{"formula": "Mo2CrWB16", "sg": "#2", "xc": "PW91", "theoretical band gap [eV]": 0.00}
{"formula": "fcc Mg", "xc": "r²SCAN", "theoretical band gap [eV]": 0.00, "measured": "Mg (P63/mmc): band gap = 0 eV (a metal, no gap)"}
{"formula": "LiZn3(0001) surface", "sg": "#194", "case": "film thickness 6.6 Å", "xc": "r²SCAN", "theoretical band gap [eV]": 0.00}
{"formula": "3C-SiC(110) surface", "sg": "#216", "case": "H-terminated 6.2 Å slab", "xc": "HSE06@PBE", "theoretical band gap [eV]": 3.43, "measured": "bulk SiC (3C, F-43m): band gap = 2.2 eV (bulk)"}